First-principles data

HISS run on NaMoS2 [P-1] finished: theoretical HISS band gap = 1.62 eV, theoretical difference between the lowest direct and fundamental band gaps (E_dir − E_g) in HISS = 0.00 eV
DD-RSH-CAM with spin-orbit coupling run on 1T-SnSe2 [P-3m1] finished: theoretical band gap = 1.37 eV [measured: band gap = 1.03 eV]
r2SCAN+rVV10 run on Cs2NaP7 [Cc] finished: volume = 31.4 A^3/atom
r2SCAN run on Sr5Pd2Pb [I4/mcm] finished: ρ_calc = 5.27 g/cm^3, ΔE vs. competing phases = 12 meV per atom, cohesive energy of the solid = 3.09 eV per atom, DOS at the Fermi level = 0.58 per eV per atom
r2SCAN+rVV10 run on FrCs2AgAt4 [I-4m2] finished: enthalpy of formation = -1.22 eV per atom
r2SCAN run on KSbSe2 [Cc] finished: ρ_calc = 3.28 g/cm^3, cohesive energy of the solid = 2.87 eV per atom
PBE run on Hf2Fe2SbTe [P-4m2] finished: volume = 18.8 A^3/atom
r2SCAN run on Pb3WO6 [P2_1/c] finished: volume = 15.3 A^3/atom
r2SCAN+U, at the excited state's structure run on paraelectric barium aluminum oxide finished: depth of the Eu²⁺ 5d level below the conduction band minimum = 0.45 eV
r2SCAN+rVV10 run on AgBiOBr2 [P21/m] finished: theoretical smallest direct gap = 1.90 eV
PBEsol run on MnO2 [Fd-3m], compare: structure finished: V_PBEsol = 10.71 A^3/atom, energy of formation ΔE_f (GGA-PBEsol) = -1.641 eV per atom, maximum local magnetic moment (PBEsol) = 2.46 Bohr magnetons [measured: MnO2 (P42/mnm): volume = 9.24 Å³/atom (diffraction); MnO2 (phase not stated): formation enthalpy = -124.5 kcal/mol (298 K, crystalline)]
r2SCAN+D4 run on AuTaCl7 [P1] finished: enthalpy of formation = -1.22 eV per atom
r2SCAN run on La3InB [Pm-3m], (110) surface finished: work function = 2.27 eV
constrained RPA (on r2SCAN's bands without spin) run on VSiO3 [R-3], bands: r2scan finished: constrained-RPA on-site interaction U for the frontier d manifold = 5.1 eV, J_H (cRPA, frontier d bands) = 0.48 eV, U/W for the frontier d manifold in the constrained random-phase approximation = 2.07
r2SCAN run on SrLa2Nb2O9 [R32] finished: first-step silicon uptake by weight of starting material = 3.0 %
PBE run on Hf3Nb2Si3 [P63/mcm] finished: volume = 17.6 A^3/atom
r2SCAN run on Na3AgC4 [R-3m] finished: volume = 18.7 A^3/atom
r2SCAN run on K3Mo2NF6 [I4/mmm] finished: ρ_calc = 3.84 g/cm^3, ΔE vs. competing phases = 265 meV per atom, cohesive energy of the solid = 4.24 eV per atom
r2SCAN run on CeOF2 [P21/c] finished: total magnetic moment per atom = 0.00 μB per atom
r2SCAN+rVV10 run on RbCaF3 [I4/mcm] finished: volume = 17.2 A^3/atom [measured: RbCaF3 (Pm-3m): volume = 17.56 Å³/atom (diffraction)]
r2SCAN run on ZnTeO4 [I-4] finished: total magnetic moment per atom = 0.00 μB per atom
r2SCAN+rVV10 run on Cu2MgS2 [P-3m1] finished: enthalpy of formation = -0.75 eV per atom
r2SCAN run on CeIr4B4 [P4_2/n] finished: ρ_calc = 13.55 g/cm^3, cohesive energy of the solid = 6.99 eV per atom, DOS at the Fermi level = 0.42 per eV per atom
r2SCAN run on NaLiMg2F6 [R3] finished: theoretical band gap = 8.19 eV